Cs2CdPbBr6 [Fm-3m], -2% biaxial strain in the (001) plane | DFT-PBEsol | mass density: 4.998 g cm⁻³ | mean NN distance: 2.969 Å | shortest Br nearest-neighbour distance: 2.677 Å | longest Br–neighbour distance in the first coordination sphere: 2.948 Å | out-of-plane strain normal to (001): 1.117 %
AuAg3 [P-6m2, No. 187] | LAK (remark: doubtful: it includes the strain energy of another functional's geometry) | enthalpy of formation: 0.07 eV per atom
wurtzite Si0.5Ge0.5 | optB86b-vdW | enthalpy of formation: 0.05 eV per atom
RbMnSb [P4/nmm, No. 129], ε_biax = +1.5% in the (001) plane | SevenNet-0 (machine-learned potential) | mean atomic volume: 34.0 A^3/atom [expt.: unstrained RbMnSb (P4/nmm): volume 31.60 Å³/atom (diffraction)]
TiSSe, freestanding sheet, uniaxial strain of +3% in the sheet plane, transverse to the shortest primitive vector, no Poisson relaxation | CHGNet 0.3.0 (machine-learned potential) | E(ε) − E(0): 2.862 meV atom⁻¹ | 2D uniaxial stress σ (positive in tension): 0.838 N/m
SiO2 (silica) [Pna21, No. 33], ε_biax = +1.5% in the (001) plane | SCAN | average electron effective mass: 0.55 m_0 [expt.: SiO2 (amorphous): electron mass 0.5 m_e (film, tunnelling effective mass, thermally grown thin oxide, Fowler-Nordheim tunnelling)]
LiCdVF6 [P-31c] | DFT-r2SCAN | computed Eg sampled on the k-grid (possibly larger than the full-zone gap, set to 0 when less than 0.1 eV): 1.14 eV
In4CN3 [Pm-3m, No. 221] | MACE-MPA-0 (machine-learned potential) | longitudinal sound speed in the polycrystalline material: 5.977 km/s | vt (polycrystal): 3.373 km/s | θD from the mean sound velocity: 475.2 K
ordered Na0.5Li0.5O [P3m1, No. 156] | HSEsol | computed lowest direct bandgap: 3.950 eV
NaFe2F7 [Cmmm, No. 65] | PBE+U | magnetic moment: 0.00 μ_B/atom
AgAuTe [Cmcm, No. 63], uniaxial strain ε = -3% along [001] | PET-OMat-S+D3(BJ) (machine-learned potential) (remark: doubtful: it relaxed to a cell whose proportions differ from the given one's by over 8%) | mean atomic volume: 23.5 A^3/atom
ordered Sn1.5Si1.5N4 [P-6, No. 174] | DFT-PBEsol | average electron effective mass: 0.28 m_0
Ba2MnTl2O6 [I4/mmm] | PBE+U | highest spin magnetic moment among all atomic sites: 4.140 μB
PbZrO3 [Amm2], +1.6% biaxial strain in the (001) plane | LAK | E(ε) − E(0): 5.984 meV atom⁻¹ | average in-plane stress (tensile positive): 4.115 GPa
ordered InSe0.75S0.25 [P3m1, No. 156] | PBE0 | computed band gap Eg: 1.73 eV
ordered GaP0.5Sb0.5 [R3m, No. 160] | DFT-PBEsol | mass density: 5.014 g cm⁻³ | mean NN distance: 2.431 Å | lattice parameter a: 4.084 Å | c-axis length: 20.10 Å | average nearest-neighbor distance at the 4-coordinate Ga site: 2.508 Å
HfTiSe4 [Cmmm], +4.5% uniaxial strain along [100] | PET-MAD-S 1.6 (machine-learned potential) | mean atomic volume: 25.0 A^3/atom
HfZr2SnO8 [Amm2, No. 38] | DFT-PBE (remark: doubtful) | hole effective mass (harmonic mean over directions): 1.587 m_0
Ta2O5 (tantalum pentoxide) [Cmmm, No. 65], relaxed from Cmmm | DFT-PBE | mean atomic volume: 14.1 A^3/atom [expt.: Ta2O5 (Pmmm): volume 12.73 Å³/atom (diffraction)]
ordered PbZr0.5Hf0.5O3 [P4mm, No. 99] | SevenNet-l3i5 (machine-learned potential) | enthalpy of formation: -2.50 eV per atom
VNbO2Se2 [Cmmm, No. 65] | DFT-HSE06 | computed band gap Eg: 0.00 eV
PbSnBi2 [R3m], at 2 GPa | PET-OMat-S (machine-learned potential) | mean atomic volume: 32.1 A^3/atom
TiCrCl6, sheet | DFT-HSE06 | magnetic moment: 0.50 μ_B/atom
ScTaFe3Pt3 [P-4m2, No. 115], ε_biax = -1% in the (001) plane | DFT-PBE | out-of-plane strain normal to (001): 1.049 %